Computed values

derived from HSE06 and from r2SCAN's bands fitted to HSE06's (with spin-orbit coupling) run on wurtz-kesterite ZnAg2SiS4, temperature: 300, bands: hse06, carriers: holes, doping: 19 finished: theoretical band gap with spin-orbit coupling = 2.92 eV; vs experiment: optical gap 3.28 eV
DFT-r2SCAN run on Tc2HfSb [Fm-3m] finished: density = 12.28 g/cm³, cohesive energy = 5.72 eV/atom, states at Fermi level = 0.58 per eV per atom
DFT-r2SCAN run on NbTaBaO6 [Pmc2_1] finished: theoretical least direct gap = 3.73 eV
DFT-PBEsol run on In2La2Te [P6_3/mmc] finished: logarithmic mean energy of the phonons that couple = 11.5 meV, product of λ and the phonons' mean square energy = 16 meV²
DFT-r2SCAN run on Zn4MgTm [F-43m] (remark: 4f moments left out) finished: net magnetic moment = 0.00 μB/atom
DFT-r2SCAN run on AlB2-type magnesium diboride finished: share of sunlight that a flat surface absorbs = 27 %, plasmonic quality −ε1/ε2 at 633 nm = 1.34, reflectance at 633 nm = 69 %, transmittance of daylight through a film 10 nm thick = 61 %, contrast of the reflectance between polarisations at 633 nm = 35 points, ratio of the second-greatest to the greatest of the three principal plasma energies = 1
DFT-r2SCAN run on Sr4NiAu [Pmc21] finished: formation energy = -0.19 eV/atom
an independent-particle absorption spectrum (r2SCAN, shifted to HSE06's gap) run on TiHfBa2O6 [Fm-3m] finished: birefringence at 589 nm = 0.000, refractive index at 589 nm = 2.20, theoretical height of the onset of absorption above the band gap = 0.15 eV
evGW0 from PBE run on NaCl-type barium oxide finished: least direct gap by evGW0 = 4.01 eV; vs experiment: smallest direct gap 3.98 eV (NaCl type, single crystal, 2 K, direct gap at X point)
DFT-r2SCAN run on NaIr2B2 [Fddd] finished: net magnetic moment = 0.00 μB/atom
DFT-HSE06 run on calcium nitride bromide (Ca2NBr) [R-3m] finished: theoretical band gap = 3.52 eV
DFT-r2SCAN run on Ca2AsI [R-3m], temperature: 300, doping: 19 finished: conductivity mass with 10¹⁹ electrons per cm³ at 300 K = 0.42 mₑ, complexity factor with 10¹⁹ electrons per cm³ at 300 K = 3.9, peak power factor with electrons at 300 K for 10 fs along the best axis = 11.0 μW/(cm K²), conductivity mass with 10¹⁹ holes per cm³ at 300 K = 1.14 mₑ, complexity factor with 10¹⁹ holes per cm³ at 300 K = 0.70, peak power factor with holes at 300 K for 10 fs along the best axis = 5.6 μW/(cm K²)
r2SCAN+rVV10 run on WZr2O6F2 [Cmm2] finished: volume = 13.1 Å³/atom
isotropic Eliashberg theory in PBEsol run on copper ditelluride (CuTe2) [Pnnm] finished: superconducting temperature by isotropic Eliashberg theory = 1.5 K; vs experiment: CuTe2 (Pa-3): superconducting temperature 1.3 K (roughly, by transport and specific heat, on a single crystal)
DFT-r2SCAN run on LiSbSi2O6 [Pbcn] finished: net magnetic moment = 0.00 μB/atom
r2SCAN+rVV10 run on La4O4TeS [P4/mmm] finished: density = 6.22 g/cm³, energy above competing phases = 47 meV/atom, cohesive energy = 6.76 eV/atom